Simulation summary

| Crystal | Space group | System | Theory | Remark | Result | experimental value |
|---|---|---|---|---|---|---|
| Li2TiSnO2(AsO4)2 | P21/m | - | r²SCAN+rVV10, averaged at 300 K | - | average hole effective mass 5.08 m₀ | - |
| NiIrP6 | Pn-3 | - | r2SCAN | - | rigidity modulus 98 GPa; Young's modulus E 240 GPa | - |
| monoclinic LuBiO4 | P2_1/c | (111) facet | HSE06, as a correction to r²SCAN+rVV10 | about 0.5 eV less on a face of like energy; a learned potential puts a cut that couldn't be used 0.32 J/m² lower | ionization energy I from DFT-HSE06 7.51 eV; hybrid-functional (HSE06) electron affinity at the most stable facet 5.07 eV | - |
| tetragonal lithium tellurate | P4_122 | - | r2SCAN | - | volume 10.8 Å³ per atom | volume = 10.82 Å³/atom (diffraction) |
| orthorhombic EuMgIn11Al3F24 | Cmmm | - | HSEsol | the magnetic order is undecided | magnetic moment per atom 0.17 μ_B/atom | - |
| Sm2Ti2O7 | P21 | - | r2SCAN | - | volume 12.1 Å³ per atom | - |
| trigonal Cr2TiN2H | P-3m1 | - | r2SCAN | - | largest atom-resolved magnetic moment 2.31 Bohr magnetons; magnetisation μ_0M 0.00 T; abs(P(E_F)) 0.00 %; E(lowest non-FM order) − E(FM) -35 meV per magnetic atom | - |
| trigonal magnesium metaniobate | P-31m | (0001) facet | r2SCAN | - | ionization potential 7.34 eV | - |
| rhombohedral RbZr3CoP2S2 | R-3m | - | r2SCAN | - | volume 19.5 Å³ per atom | - |
| orthorhombic NbPt2 | Immm | (031) facet | r2SCAN | - | surface energy 2.30 J/m2 | - |
| monoclinic Mo3OS5 | Cm | - | r2SCAN | - | volume 18.2 Å³ per atom | - |
| tetragonal AgCuZnSiSe4 | I-4 | - | HSE06 | - | calculated E_g (direct) 1.92 eV; calculated E_g (with SOC) 1.87 eV; volumetric mass density 5.27 g/cc; decomposition energy ΔE_d (compound minus competing phases) -6 meV per atom | - |